{"formula": "Ge3Te4", "sg": "R-3m", "xc": "rev-vdW-DF2", "average volume per atom [Å^3/atom]": 27.7}
{"formula": "Sn2Ge2O7", "sg": "P-1", "xc": "DFT-r2SCAN", "average volume per atom [Å^3/atom]": 13.6}
{"formula": "schafarzikite-type NiSb2O4", "xc": "r²SCAN+U", "average volume per atom [Å^3/atom]": 15.1, "experimental value": "volume = 14.79 Å³/atom (diffraction)"}
{"formula": "defect chalcopyrite mercury gallium telluride", "sg": "I-4", "xc": "DFT-HSE06", "average volume per atom [Å^3/atom]": 32.7}
{"formula": "Ca6MoO8", "sg": "Fm-3m", "xc": "DFT-r2SCAN", "average volume per atom [Å^3/atom]": 14.1}
{"formula": "CuIn2Se4", "sg": "I-4", "xc": "r²SCAN+rVV10", "average volume per atom [Å^3/atom]": 25.7}
{"formula": "boron nitride (BN)", "sg": "Fmm2", "xc": "r²SCAN+rVV10", "average volume per atom [Å^3/atom]": 8.9, "experimental value": "BN (F-43m): volume = 5.91 Å³/atom (diffraction)"}
{"formula": "half-Heusler TiRhSn", "xc": "DFT-PBEsol", "average volume per atom [Å^3/atom]": 18.9}
{"formula": "Ca3Ni4Si4", "sg": "Immm", "xc": "DFT-r2SCAN", "average volume per atom [Å^3/atom]": 17.1}
{"formula": "La3Pt2Zn3", "sg": "Cmcm", "xc": "DFT-r2SCAN", "average volume per atom [Å^3/atom]": 23.8}
{"formula": "YIn7Sb24S48", "sg": "Cm", "xc": "HSE06+D3", "average volume per atom [Å^3/atom]": 24.5}
{"formula": "BaCa2(AsO4)2", "sg": "C2/c", "case": "non-spin-polarized", "xc": "r²SCAN+rVV10", "average volume per atom [Å^3/atom]": 13.5}